Computed values

PtPdSi2(010) (Pmc2_1, #26), thickness t = 18.0 Å by r2SCAN+SOC → electron work function 4.8 eV
SnGeTe2(110) (P4/mmm, #123), thickness t = 9.2 Å by HSE06 (remark: doubtful: the step to a band edge, which was taken from another method's bands, may not hold here) → CBM depth below vacuum 3.9 eV
AlB2P3 (P3m1), (11-20) surface, 8.5 Å film by HSEsol → calculated E_gap 1.1 eV
B20 RhSi (P213), Sb substituting for Si, 1 in 16 by PET-OMat-S (machine-learned potential) → substitution energy 2.0 eV
Pt2Pd2AlZn3 (Fmm2, #42) by PBE → N(E) within ~0.4 eV of E_F 0.235 states/eV per atom
carborundum (SiC) (Imm2, #44) by GFN1-xTB (tight binding) → atomic volume 12 Å3/atom [experiment: SiC (R3m): volume = 10.35 Å³/atom (diffraction)]
SrSnN2 (P4/nmm), (100) surface, 6.0 Å film by HSE03 → CBM depth below vacuum 3.8 eV
Si2CGe(100) (Pmn2_1, #31), thickness t = 5.0 Å by PBE → surface energy per unit area 0.9 J/m^2